rock-salt nickelous oxide by r2SCAN0 (remark: without LO-TO splitting) => ω_max(Γ) 406 cm-1; vs experiment: highest zone-centre phonon = 399 cm⁻¹ (at room temperature, by infrared reflectivity, on a single crystal)